Computed values

formula; space group; measured; method; remark; result
orthorhombic Al5P3Se3; Pmm2, orthorhombic; -; hybrid DFT (HSE06); -; "calculated minimum direct band gap 1.75 eV; calculated SOC-corrected band gap 1.66 eV; mass per unit volume 3.11 g cm⁻³; energy relative to the most stable decomposition products 13 meV per atom"
tetragonal CaGa2SnAs4; I-42m, tetragonal; -; HSEsol; -; "calculated minimum direct band gap 0.85 eV; calculated SOC-corrected band gap 0.75 eV; mass per unit volume 4.68 g cm⁻³; energy relative to the most stable decomposition products 175 meV per atom"
tetragonal Be2PbSiP4; I-4, tetragonal; -; hybrid DFT (HSE06); -; calculated minimum direct band gap 1.39 eV
changchengite (BiIrS); -; -; hybrid DFT (HSE06); -; calculated minimum direct band gap 1.77 eV
trigonal yttrium trifluoride (YF3); P-3c1, trigonal; -; hybrid DFT (HSE06); -; calculated minimum direct band gap 10.02 eV
zinc-blende aluminum arsenide; F-43m, cubic; smallest direct gap = 3.02 eV (at room temperature), band gap = 2.16 eV (cubic, indirect), density = 3.79 g/cm³ (298 K); hybrid DFT (HSE06); -; "calculated minimum direct band gap 2.85 eV; calculated SOC-corrected band gap 1.99 eV; mass per unit volume 3.69 g cm⁻³; energy relative to the most stable decomposition products -615 meV per atom"
rhombohedral AuCrS2; R-3m, rhombohedral; -; hybrid DFT (HSE06); -; calculated minimum direct band gap 2.64 eV
monoclinic LaMoO4; P2_1/c, monoclinic; -; r2SCANh; -; "calculated minimum direct band gap 1.38 eV; calculated SOC-corrected band gap 1.34 eV; mass per unit volume 6.21 g cm⁻³; energy relative to the most stable decomposition products 72 meV per atom"
NaSm3Ti2Sb2O14; P2/c; -; hybrid DFT (HSE06); 4f levels left out; "calculated minimum direct band gap 4.05 eV; calculated SOC-corrected band gap 4.02 eV"
ZrTiS6; Pm; -; hybrid DFT (HSE06); -; calculated minimum direct band gap 1.50 eV
triclinic CuMn2(PO4)3; P-1, triclinic; -; hybrid DFT (HSE06); -; calculated minimum direct band gap 2.33 eV
BiMnO(AsO4); P-1; -; r2SCAN+U; -; calculated minimum direct band gap 2.73 eV
ilmenite-type magnesium metastannate; R-3, rhombohedral; MgSnO3 (phase not stated): optical gap = 3.38 eV (film, direct allowed, spray-deposited from 1:1 Mg:Sn solution, annealed at 500 C, Tauc plot); hybrid DFT (HSE06); -; "calculated minimum direct band gap 4.82 eV; calculated SOC-corrected band gap 4.59 eV; mass per unit volume 5.64 g cm⁻³; energy relative to the most stable decomposition products 15 meV per atom"
tetragonal ordered Mg0.5Cd0.5SiAs2; I-4, tetragonal; -; hybrid DFT (HSE06); -; "calculated minimum direct band gap 1.91 eV; calculated SOC-corrected band gap 1.83 eV; mass per unit volume 4.32 g cm⁻³; energy relative to the most stable decomposition products -2 meV per atom"
monoclinic BeSnAsP; Cc, monoclinic; -; hybrid DFT (HSE06); -; calculated minimum direct band gap 1.56 eV
trigonal SrMg2N2; P-3m1, trigonal; -; hybrid DFT (HSE06); -; "calculated minimum direct band gap 2.95 eV; calculated SOC-corrected band gap 2.94 eV; mass per unit volume 3.83 g cm⁻³; energy relative to the most stable decomposition products -22 meV per atom"
enargite Cu3AsS4; -; smallest direct gap = 1.44 eV (optical and photocurrent spectra); hybrid DFT (HSE06); -; calculated minimum direct band gap 0.94 eV
orthorhombic Rb2SiAs2; Ibam, orthorhombic; -; hybrid DFT (HSE06); -; calculated minimum direct band gap 2.18 eV
triclinic Tl3SiTe3; P-1, triclinic; -; hybrid DFT (HSE06); -; "calculated minimum direct band gap 1.63 eV; calculated SOC-corrected band gap 1.34 eV"
trigonal Mn4Sb2O9; P-3c1, trigonal; -; hybrid DFT (HSE06); -; calculated minimum direct band gap 2.24 eV
monoclinic AgGaTeSe; Cc, monoclinic; -; hybrid DFT (HSE06); -; "calculated minimum direct band gap 1.25 eV; calculated SOC-corrected band gap 1.12 eV; mass per unit volume 5.71 g cm⁻³; energy relative to the most stable decomposition products 11 meV per atom"
pyrochlore lanthanum stannate; -; optical gap = 3.93 eV (cubic, hydrothermal powder, 13 nm crystallites, from absorption edge, UV-vis diffuse reflectance), band gap = 4.5 eV (pyrochlore); hybrid DFT (HSE06); -; "calculated minimum direct band gap 4.48 eV; calculated SOC-corrected band gap 4.46 eV; mass per unit volume 6.80 g cm⁻³; energy relative to the most stable decomposition products -112 meV per atom"
tetragonal CuAlSnSe4; I-4, tetragonal; -; hybrid DFT (HSE06); -; "calculated minimum direct band gap 1.77 eV; mass per unit volume 4.91 g cm⁻³; energy relative to the most stable decomposition products 5 meV per atom"
triclinic BiAs2S4; P1, triclinic; -; hybrid DFT (HSE06); -; calculated minimum direct band gap 1.95 eV
orthorhombic SrMg2O3; Cmc2_1, orthorhombic; -; r2SCAN0; -; "calculated minimum direct band gap 6.25 eV; mass per unit volume 3.63 g cm⁻³"
anatase TiO2; I41/amd; smallest direct gap = 3.5 eV (anatase); hybrid DFT (HSE06); -; calculated minimum direct band gap 3.99 eV
monoclinic Ho3NTe3; P2_1/c, monoclinic; -; hybrid DFT (HSE06); 4f levels left out; calculated minimum direct band gap 1.83 eV
tephroite (manganese(II) orthosilicate); -; -; r2SCAN+U; -; calculated minimum direct band gap 2.80 eV
tetragonal AgIn5Se8; P-42m, tetragonal; band gap = 1.1 eV (polycrystal, UV-vis absorption edge); hybrid DFT (HSE06); -; calculated minimum direct band gap 1.25 eV
TeO3; R-3c; -; hybrid DFT (HSE06); -; calculated minimum direct band gap 2.95 eV
zinc silicate phase II; -; Zn2SiO4 (willemite, R-3): band gap = 5.4 eV, density = 4 g/cm³ (specific gravity); r2SCANh; -; "calculated minimum direct band gap 4.48 eV; mass per unit volume 4.70 g cm⁻³; energy relative to the most stable decomposition products 17 meV per atom"
sulvanite-type copper tantalum selenide; P-43m, cubic; band gap = 2.36 eV (powder, optical measurement); hybrid DFT (HSE06); -; "calculated minimum direct band gap 3.10 eV; calculated SOC-corrected band gap 2.49 eV; mass per unit volume 6.00 g cm⁻³; energy relative to the most stable decomposition products -127 meV per atom"